Q: What does r2SCAN give for LaNi4Sn2 (I4/mcm)?
A: The bulk modulus is 127 GPa.

Q: What does r2SCAN give for Zr3Co39Ga38 (P4/m)?
A: The bulk modulus is 176 GPa.

Q: What does r2SCAN+rVV10 give for Ac$_{3}$SbAsN (P2$_{1}$/c)?
A: The bulk modulus is 52 GPa.

Task: estimate the r2SCAN result for Ra$_{4}$Te$_{3}$ (R-3m).
Answer: bulk modulus 20 GPa

Q: What does r2SCAN+rVV10 give for Mo$_{3}$CsTe$_{3}$ (P6$_{3}$/m)?
A: The bulk modulus is 32 GPa.

Q: What does r2SCAN+rVV10 give for ordered Cs$_{0.5}$Li$_{1.5}$Si$_{2}$O$_{5}$ (C2/m)?
A: The bulk modulus is 64 GPa.

Task: estimate the r2SCAN result for Nb$_{4}$Cu$_{4}$AgCs$_{10}$SbTe$_{20}$ (C2).
Answer: bulk modulus 13 GPa

When SrSiO3 (Pm-3m) is measured, the bulk modulus is 211 GPa (diamond-anvil cell P-V data).
Q: What does r2SCAN+rVV10 give for strontium metasilicate (P2$_{1}$2$_{1}$2$_{1}$)?
A: The bulk modulus is 69 GPa.

Q: What does r2SCAN give for Mo$_{3}$CH$_{3}$ (P3m1)?
A: The bulk modulus is 272 GPa.

Task: estimate the r2SCAN result for Ru5OsAl7 (I4mm).
Answer: bulk modulus 215 GPa

Q: What does r2SCAN give for FeSi$_{22}$O$_{48}$P (P1)?
A: The bulk modulus is 39 GPa.

Task: estimate the r2SCAN result for SrMg2Si2 (I4/mmm).
Answer: bulk modulus 56 GPa

Task: estimate the r2SCAN result for Au$_{2}$CoFe$_{6}$ (P4/nmm).
Answer: bulk modulus 174 GPa

Q: What does r2SCAN give for ZnSr$_{2}$O$_{3}$ (Immm)?
A: The bulk modulus is 103 GPa.

Task: estimate the r2SCAN+rVV10 result for LaIr4Sn3Sb9 (R3).
Answer: bulk modulus 111 GPa

Q: What does r2SCAN+rVV10 give for ZrYGe$_{2}$ (Pmn2$_{1}$)?
A: The bulk modulus is 107 GPa.

Task: estimate the r2SCAN result for Rb$_{4}$Nb$_{4}$SbO$_{24}$B$_{7}$ (P1).
Answer: bulk modulus 37 GPa

Q: What does PBEsol give for Mo$_{3}$Mg$_{2}$Li$_{2}$O$_{8}$ (Cm)?
A: The bulk modulus is 161 GPa.

Task: estimate the r2SCAN result for Os$_{2}$GeSi$_{2}$ (Pbcn).
Answer: bulk modulus 226 GPa

Task: estimate the r2SCAN result for NiCu2Au5 (P4/mmm).
Answer: bulk modulus 162 GPa

Task: estimate the PBEsol result for TaThN$_{3}$ (Pmn2$_{1}$).
Answer: bulk modulus 240 GPa

Task: estimate the r2SCAN+rVV10 result for BiLi$_{7}$S$_{2}$ (I4$_{1}$md).
Answer: bulk modulus 35 GPa

Q: What does r2SCAN give for Chevrel-phase Mo$_{6}$YS$_{8}$?
A: The bulk modulus is 95 GPa.

Task: estimate the r2SCAN result for Hf$_{5}$Lu$_{7}$K$_{6}$CsO$_{24}$ (P-1).
Answer: bulk modulus 59 GPa